Computed values

With r²SCAN, we obtain for GaTi₃C₄ [Pm3̄m] a cell volume per atom of 10.3 Å3/atom.
Calculations on Ca₇Ba₆ [R3̄m] with GGA-PBEsol yield a theoretical E_gap of 0.00 eV.
Calculations on AlInN₂ [Pna2₁] with HSE yield a theoretical direct gap Eg^dir of 2.79 eV and a theoretical band gap in the presence of spin-orbit coupling of 2.78 eV. In the lab, Al0.5In0.5N (alloy, wurtzite, P63mc) shows an optical gap of 2.56 eV (film, sputtered on sapphire, degenerate n-type 10^20-10^21 cm-3, Burstein-Moss shifted).
With GGA-PBEsol, we obtain for MnP-type IrSi a formation energy per atom of -0.73 eV/atom. Experimentally, it has a formation enthalpy of -128 kJ/mol, or -0.661 eV/atom (298 K).
With r²SCAN, we obtain for Zn₂Au₃Ba₃ [Cmcm] a bulk modulus B of 31 GPa.
With r2SCAN+rVV10, we obtain for HgCa₂Se₃ [C2/c] a net spin moment of 0.00 Bohr magnetons per atom.
Calculations on a neutral O vacancy in Sm2Sn2O7 [Fd-3m] (O-rich) with HSE yield a defect formation enthalpy ΔHf of 4.29 eV.
With r2SCAN+rVV10, we obtain for CaSrGe [Pnma] a modulus of elasticity in shear of 25 GPa and a modulus of elasticity of 62 GPa.
Calculations on the (311) surface of ZrW2 [Fd-3m] with GGA-PBEsol yield a γ_surf of 3.17 J m-2.
Calculations on a Mn dopant on a Ti site in TiGeO₄ [Cmmm] with r2SCAN, against HSE06's band edges yield an energy depth of the deepest Mn-related level of 0.44 eV and an acceptor ionization energy of 2.45 eV.
Calculations on interstitial N in Sc5HfN4 [C2/m] with r²SCAN yield a single-atom nitrogen binding energy in the host of 4.77 eV, an excess volume of the cell with one added N atom over the pristine cell of -1.9 Å³ and a difference in total cell magnetic moment (with minus without one interstitial N atom) of 0.00 μ_B.
With r²SCAN, we obtain for TaCuNa₂Se₄ [C2/c] a cell volume per atom of 27.0 Å3/atom.
Calculations on Ca2Si5N8 [Cc] with G₀W₀@r2SCAN yield a theoretical fundamental band gap from G₀W₀ of 5.40 eV. Experiment gives Ca2Si5N8 (Cc) an optical gap of 4.96 eV (roughly, at an unstated temperature, by diffuse reflection, on a powder).
With r²SCAN, we obtain for a neutral Fe monovacancy in Pt₃Fe₅ [Cmmm] a net moment change per monovacancy (ΔM_vac) of -2.21 μ_B.
Calculations on HfSc₄N₄ [R3̄m] with GGA-PBEsol yield a cell volume per atom of 12.7 Å3/atom.
Calculations on F in an interstitial position in Ni₅Ge₂ [P6₃cm] with r²SCAN (remark: with the framework broken) yield a single-atom fluorine binding energy in the host of 0.49 eV.